[r2SCAN] CoGaSn in No. 216: mean atomic volume = 16.9 A^3/atom
[r2SCAN] Ga5PAs2Sb2 in Imm2: lowest zone-centre optic mode frequency (negative when imaginary) = 55.63 1/cm
[r2SCAN] Ba2CdO3 in No. 71: mean atomic volume = 18.3 A^3/atom
[BEEF-vdW] MoIrGe in No. 74: average DOS within approximately ±0.2 eV of the Fermi level = 0.607 states/eV per atom
[PBEsol] CdAlAsS in No. 160: harmonic average of the effective mass of holes over crystal directions = 0.241 m_0, Hill shear modulus = 27.94 GPa, isotropic Young's modulus in the Voigt–Reuss–Hill (VRH) scheme = 73.54 GPa, single-crystal elastic constant C11 = 108.5 GPa, single-crystal elastic constant C12 = 45.93 GPa
[vdW-DF2] NbZr3C4 in No. 47: ΔH_f = -0.88 eV/atom
[MS1] α-Ti in P63/mmc: mean atomic volume = 17.4 A^3/atom; vs lab value: volume 17.66 Å³/atom (diffraction)
[r2SCAN] GaAl3N3P in No. 38, -1.5% [010] uniaxial strain: strain energy = 2.212 meV atom⁻¹, uniaxial stress σ (positive in tension) = -3.653 GPa
[RPA@r²SCAN] MgSO4 in No. 216: ΔE relative to Cmcm = 97.00 meV atom⁻¹
[MACE-MPA-0 (machine-learned potential)] W6AlGe in No. 200: longitudinal sound speed in the polycrystalline material = 5.426 km/s, polycrystalline transverse sound velocity = 2.697 km/s, Debye temperature from elastic constants = 362.4 K
[r2SCAN] ordered Sn0.9Si0.1 in No. 82 (remark: doubtful: two programs disagree under PBEsol): density = 5.428 g cm⁻³
[PBEsol0] SnPbGe3Si3 in No. 6, -1.6% biaxial strain parallel to (001): strain energy = 8.682 meV atom⁻¹, half-trace of the in-plane stress tensor (compression negative) = -3.631 GPa
[r²SCAN+D3(BJ)] NaLaTiO4 in No. 129: calculated E_g = 3.06 eV
[PBEsol] Nb3Mo2Co in No. 123: average DOS within approximately ±0.2 eV of the Fermi level = 0.956 states/eV per atom, Hill shear modulus = 62.55 GPa, isotropic Young's modulus in the Voigt–Reuss–Hill (VRH) scheme = 171.8 GPa, single-crystal elastic constant C11 = 370.8 GPa, single-crystal elastic constant C12 = 169.9 GPa, single-crystal elastic constant C13 = 143.6 GPa
[PBEsol] Nb2V3Al in No. 166: lowest zone-centre optic mode frequency (negative when imaginary) = 140.5 1/cm
[PBEsol] Mg2Cd3SeTe4 in No. 160: single-crystal elastic constant C13 = 28.31 GPa, single-crystal elastic constant C33 = 65.29 GPa, single-crystal elastic constant C44 = 11.41 GPa, Poisson's ratio ν_H in the Hill approximation = 0.353, longitudinal sound speed in the polycrystalline material = 3.421 km/s, polycrystalline transverse sound velocity = 1.629 km/s